{"formula": "InSiTe3", "sg": "P-31m, #162", "case": "+1.6% biaxial strain parallel to (0001)", "xc": "rVV10", "computed bandgap energy [eV]": 0.00}
{"formula": "LaAuO2", "sg": "R-3m", "case": "+0.5% biaxial strain in the (0001) plane", "xc": "PBEsol", "E(ε) − E(0) [meV per atom]": 0.376, "average in-plane stress (tensile positive) [GPa]": 0.793}
{"formula": "pyrophanite (MnO3Ti)", "sg": "R-3, #148", "xc": "MACE-MPA-0 (machine-learned potential)", "remark": "not the ground state; without LO-TO splitting", "highest phonon wavenumber at q = 0 (without LO–TO splitting) [cm⁻¹]": 643, "measured": "highest zone-centre phonon 684 cm⁻¹ (ilmenite, ceramic, 300 K, Raman spectroscopy)"}
{"formula": "Li2AcInSe3S", "sg": "Cm", "xc": "PBEsol", "effective mass of electrons [m₀]": 0.49}
{"formula": "CaIr2Zr", "sg": "P4/mmm, #123", "xc": "HSE06", "remark": "doubtful", "electronic DOS in a window of about ±0.2 eV centered on the Fermi energy [states/eV per atom]": 0.311, "Fermi-surface average of vF [10⁵ m/s]": 6.251}
{"formula": "CsK3Cl4", "sg": "Cmmm", "xc": "r2SCAN+D3(BJ)", "mean electronic dielectric constant ε∞": 2.305, "polarization-averaged long-wavelength refractive index": 1.518}
{"formula": "KRbSe", "sg": "P4/nmm, #129", "xc": "TASK", "remark": "doubtful", "mh* (harmonic average over directions) [m₀]": 2.192}
{"formula": "Sn2Pb3Se2Te3", "sg": "R3m", "case": "-0.8% uniaxial strain along [1-100]", "xc": "r²SCAN", "V/N [Å3/atom]": 31.5}
{"formula": "BN3Sr3", "sg": "P4/mmm, #123", "xc": "PBEsol", "remark": "doubtful", "mh* (harmonic average over directions) [m₀]": 0.553}
{"formula": "chalcopyrite MgP2Si", "sg": "I-42d, #122", "xc": "r²SCAN", "length of lattice vector a [Å]": 5.722, "length of lattice vector c [Å]": 10.19, "crystallographic density Dx [g/cm^3]": 2.276, "⟨dNN⟩ [Å]": 2.326, "mean separation ⟨d⟩ between magnesium and its 4 closest neighbors [Å]": 2.545, "measured": "a = 5.718 Å (chalcopyrite, 298 K), density 2.3 g/cm³ (chalcopyrite, 298 K, X-ray)"}
{"formula": "half-Heusler PbPtZr", "xc": "PET-OMAD-S (machine-learned potential)", "polycrystalline P-wave velocity [km s⁻¹]": 4.057, "transverse sound velocity vt of the polycrystalline aggregate [km s⁻¹]": 2.114, "Debye temperature (elastic) [K]": 251.2}
{"formula": "LaMo2N6Y", "sg": "Amm2, #38", "case": "-1.5% biaxial strain parallel to (010)", "xc": "r²SCAN", "remark": "doubtful", "mean electronic dielectric constant ε∞": 8.744, "polarization-averaged long-wavelength refractive index": 2.957}
{"formula": "Ti2VW", "sg": "Fm-3m, #225", "xc": "HSE06", "computed bandgap energy [eV]": 0.00}
{"formula": "H6Rb2Sn", "sg": "P-3m1, #164", "xc": "PBEsol", "enthalpy of formation [eV atom⁻¹]": -0.04}
{"formula": "AuClRb2", "sg": "Cmcm, #63", "xc": "HSE06", "longest center-to-vertex distance in the Au coordination polyhedron [Å]": 3.009}
{"formula": "Hf2HgPt2Zn", "sg": "C2/m, #12", "case": "-0.8% biaxial strain parallel to (001)", "xc": "HSE06", "computed bandgap energy [eV]": 0.00}
{"formula": "B2 AlCo", "case": "+1.2% shear deformation between [110] and [001]", "xc": "MEAM (force field)", "lowest Γ-point phonon frequency excluding acoustic modes (imaginary reported as negative) [cm⁻¹]": 290.8}
{"formula": "Ag3Al2Ca", "sg": "Cmmm, #65", "xc": "PET-OMAD-S (machine-learned potential)", "lowest Γ-point phonon frequency excluding acoustic modes (imaginary reported as negative) [cm⁻¹]": 68.55}
{"formula": "Nb3Se2", "sg": "R-3m", "xc": "PBEsol", "electronic DOS in a window of about ±0.2 eV centered on the Fermi energy [states/eV per atom]": 0.844}
{"formula": "NbCrN", "sg": "P4/nmm", "case": "-2% uniaxial strain along [001]", "xc": "r²SCAN", "computed bandgap energy [eV]": 0.00}
{"formula": "MgCd2S2Te", "sg": "P3m1", "case": "+3% biaxial strain in the (0001) plane", "xc": "DSH", "computed direct band gap [eV]": 1.647}
{"formula": "wurtzite OZn", "case": "-1.5% biaxial strain parallel to (10-10)", "xc": "AM05", "V/N [Å3/atom]": 11.8, "measured": "unstrained OZn (P63mc): volume 11.90 Å³/atom (293 K, diffraction)"}
{"formula": "GeLiOsTa", "sg": "F-43m, #216", "xc": "Hartree-Fock", "computed direct band gap [eV]": 7.367}
{"formula": "TaRh2Zn", "sg": "Pmmm", "xc": "rev-vdW-DF2", "electronic DOS in a window of about ±0.2 eV centered on the Fermi energy [states/eV per atom]": 0.517, "Fermi-surface average of vF [10⁵ m/s]": 4.693}
{"formula": "Zr4Al", "sg": "I4/m", "xc": "r²SCAN", "length of lattice vector a [Å]": 7.088, "length of lattice vector c [Å]": 4.313, "crystallographic density Dx [g/cm^3]": 6.006, "⟨dNN⟩ [Å]": 3.034, "mean separation ⟨d⟩ between aluminum and its 12 closest neighbors [Å]": 3.119}
{"formula": "AsRhS", "sg": "P213, #198", "xc": "LDA", "computed direct band gap [eV]": 1.564}
{"formula": "OSc2Ti6", "sg": "P-3m1, #164", "xc": "r²SCAN", "enthalpy of formation [eV atom⁻¹]": -0.63}
{"formula": "W3Mn", "sg": "Cmmm", "xc": "PET-OMat-S (machine-learned potential)", "lowest Γ-point phonon frequency excluding acoustic modes (imaginary reported as negative) [cm⁻¹]": 85.60}
{"formula": "Ra3BaO4", "sg": "Cmmm", "case": "on the lattice of Ra3SrO4", "xc": "HISS+SOC", "computed bandgap energy [eV]": 3.13}
{"formula": "Hf6MoWCo4", "sg": "I4/mmm", "case": "on the lattice of Al6MoWCo4", "xc": "PBEsol", "computed bandgap energy [eV]": 0.00}
{"formula": "CrB-type BNb", "case": "+1.6% biaxial strain parallel to (001)", "xc": "r²SCAN", "V/N [Å3/atom]": 11.7, "measured": "unstrained BNb (Cmcm): volume 11.39 Å³/atom (diffraction)"}
{"formula": "CaPd2Zn2", "sg": "I4/mmm, #139", "xc": "r²SCAN", "V/N [Å3/atom]": 18.7}